Calculated properties

InCuSn$_{2}$ [Pmma] by RPBE → DOS near E$_{F}$ (about ±0.2 eV) 0.433 states/eV per atom
PdTeSe [P2$_{1}$/c] by DFT-LDA → DOS near E$_{F}$ (about ±0.4 eV) 0.564 states/eV per atom
TiMoCN [R3m] by BLYP → DOS near E$_{F}$ (about ±0.2 eV) 0.428 states/eV per atom, ⟨v$_{F}$⟩ 4.784 10⁵ m/s
wurtzite magnesium telluride, under biaxial strain of -1.5% in the (0001) plane by DFT (PBEsol) → static k value 7.8 [observed: unstrained MgTe (β, wurtzite, P63mc): static permittivity 6.1]
hafnium(IV) silicate [Fmmm] by DFT (PBEsol) → V/N 23.9 Å^3/atom [observed: HfSiO4 (I41/amd): volume 10.73 Å³/atom (diffraction)]
FeCoPd$_{2}$ [Fm$\bar{3}$m], lattice fixed to that of FeCoNi$_{2}$ by DFT (PBEsol) → magnetic moment 1.21 μB per atom
HfSn$_{3}$O$_{8}$ [I$\bar{4}$2m], 2.5 GPa by DFT (PBEsol) → calculated direct gap E$_{g}$,dir 2.007 eV
WMoSeTe2S [P3m1], +1.5% biaxial strain in the (0001) plane by HSE06 hybrid DFT → calculated band gap E$_{g}$ 0.71 eV
CuPt-ordered In$_{0.5}$Ga$_{0.5}$Sb [R3m], under biaxial strain of -1.5% in the (0001) plane by PET-OMat-S (machine-learned potential) → elastic strain energy 4.154 meV/atom, mean in-plane stress (negative in compression) -1.335 GPa
Pt2NiCuAl4 [Amm2] by DFT (PBE) → E$_{f}$ -0.70 eV atom⁻¹
wurtzite aluminium antimonide, under biaxial strain of +1% in the (11$\bar{2}$0) plane by AM05 → electron effective mass m* 0.15 m_0 [observed: unstrained AlSb (F-43m): electron mass 0.3 m_e (approximate)]
HfZrCl8 [P2], +0.75% biaxial strain in the (001) plane by r²SCAN+D3(BJ) (remark: doubtful) → electron effective mass m* 7.22 m_0
indium(II) telluride [R3m] by DFT-LDA → elastic stiffness constant C$_{33}$ 44.49 GPa, elastic stiffness constant C$_{44}$ 14.37 GPa
BeZnS2 [R3m], +3% biaxial strain in the (0001) plane by r2SCAN meta-GGA → V/N 17.8 Å^3/atom
AuBiNb$_{2}$O$_{6}$ [Pmm2], under biaxial strain of -4.5% in the (100) plane by DFT (PBEsol) → V/N 12.2 Å^3/atom
platinum disulphide [P$\bar{3}$m1], under uniaxial strain of +1.6% in the [1$\bar{1}$00] direction, other dimensions fixed by DFT-LDA → lowest Γ-point phonon frequency excluding acoustic modes (imaginary reported as negative) 290.8 cm-1